ScI₃ in P6₃/m, hexagonal, relaxed from P63
functional: PET-OMAD-S+D3(BJ) (machine-learned potential)
remark: doubtful: it relaxed to a cell whose proportions differ from the given one's by over 8%
volume: 35.1 Å³ per atom

SnPt₂Se₆ in C2/m, monoclinic, uniaxial [010] strain of +1%
functional: r2SCAN+D3(BJ)
volume: 23.4 Å³ per atom

InSbO4 in Cmmm
functional: DFT (PBEsol)
volume: 12.4 Å³ per atom

Cu3Al in P63/mmc, -0.75% biaxial strain in the (10-10) plane
functional: DFT (PBEsol)
volume: 11.9 Å³ per atom

Mg₃BN₃ in P4/mmm, tetragonal, uniaxial [001] strain of +1.5%
functional: DFT (PBEsol)
volume: 10.8 Å³ per atom
experiment: unstrained Mg3BN3 (P63/mmc): volume = 12.46 Å³/atom (diffraction)

In5GaN5As in Cm, -1% biaxial strain in the (001) plane
functional: PET-MAD-S 1.6 (machine-learned potential)
volume: 16.3 Å³ per atom

Ti₂SnPtS₈ in P2/m, monoclinic, (001) in-plane biaxial strain of +1%
functional: rev-vdW-DF2
volume: 20.1 Å³ per atom

Pt₂Hg₃Se₂Te₃ in C2/m, monoclinic
functional: DFT (PBEsol)
volume: 23.4 Å³ per atom

CoCd in P6/mmm, hexagonal, parallel spin alignment
functional: DFT (PBEsol)
volume: 16.8 Å³ per atom

ordered Zr₂.₅Ti₀.₅GaC in Amm2, orthorhombic
functional: DFT (PBEsol)
volume: 16.8 Å³ per atom

C₁₀H₆F₆N₂O₂ in P1̄, triclinic, pressurized to 6 GPa
functional: MACE-MPA-0+D3(BJ) (machine-learned potential)
volume: 8.4 Å³ per atom
experiment: C10H6F6N2O2 (P-1) at ambient pressure: volume = 10.64 Å³/atom (294 K, diffraction)

La₃Pt₃InGaSn in Pm, monoclinic
functional: DFT (r2SCAN)
volume: 23.2 Å³ per atom

TaW₅Mo₄ in P4/mmm, tetragonal
functional: DFT (r2SCAN)
volume: 16.0 Å³ per atom

H4CdO2F2 in C2/m
functional: BEEF-vdW
volume: 11.0 Å³ per atom

Ga₅AlAs₄Sb₂ in P3m1, trigonal, (0001) in-plane biaxial strain of +1.2%
functional: DFT (r2SCAN)
volume: 25.3 Å³ per atom

CdS in R3m, rhombohedral, pressurized to 6 GPa
functional: hybrid DFT (HSE06)
volume: 23.4 Å³ per atom
experiment: CdS (F-43m) at ambient pressure: volume = 24.81 Å³/atom (diffraction)

ordered SbP₀.₅As₁.₅Ga in F4̄3m, cubic
functional: DFT (r2SCAN)
volume: 27.7 Å³ per atom

Sc₅Co₄Ge in P4/mmm, tetragonal
functional: PET-OMat-S (machine-learned potential)
volume: 16.0 Å³ per atom

GeSiCSn in I2₁2₁2₁, orthorhombic, uniaxial [010] strain of -1%
functional: DFT (PBEsol)
volume: 17.7 Å³ per atom

Ti₂FeIr₂PdZnGa in I2₁2₁2₁, orthorhombic, uniaxial [100] strain of +1.2%
functional: DFT (PBEsol)
volume: 13.6 Å³ per atom

Cs₂Rh₂NiS₄ in Cmme, orthorhombic, (001) in-plane biaxial strain of -2.4%
functional: hybrid DFT (HSE06)
volume: 24.9 Å³ per atom

ScTiPd₆ in P4/mmm, tetragonal, (001) in-plane biaxial strain of +2%
functional: OFR2
volume: 15.2 Å³ per atom

C₂H₅NO₂ in P1, triclinic, pressurized to 4 GPa
functional: PET-MAD-S 1.6+D3(BJ) (machine-learned potential)
volume: 6.6 Å³ per atom
experiment: C2H5NO2 (P1) at ambient pressure: volume = 7.68 Å³/atom (100 K, diffraction)

VMo6Cr in Cmmm
functional: hybrid DFT (HSE06)
volume: 14.6 Å³ per atom

Zr₂PtS₆ in P3̄1m, trigonal, (0001) in-plane biaxial strain of -1%
functional: PET-MAD-S 1.6+D3(BJ) (machine-learned potential)
volume: 21.7 Å³ per atom

Pd3Al in Pm-3m
functional: PET-MAD-S 1.6 (machine-learned potential)
volume: 14.6 Å³ per atom

ullmannite-type IrBiS, uniaxial [001] strain of -1.2%
functional: r2SCAN+D3(BJ)+SOC
volume: 19.3 Å³ per atom

ordered Cd₀.₇₅Hg₀.₂₅Te in Pc, monoclinic
functional: DFT (PBEsol)
volume: 34.3 Å³ per atom

Ba2MgCd4Al3 in P-4m2
functional: DFT (PBEsol)
volume: 25.6 Å³ per atom

WPtNi₂Al₄ in R3m, rhombohedral
functional: SevenNet-0 (machine-learned potential)
volume: 13.5 Å³ per atom

CaFeOTe in Cmcm, orthorhombic
functional: DFT (r2SCAN)
volume: 20.5 Å³ per atom

MnLi₃Zn₄ in P4/mmm, tetragonal
functional: MACE-MPA-0 (machine-learned potential)
volume: 14.7 Å³ per atom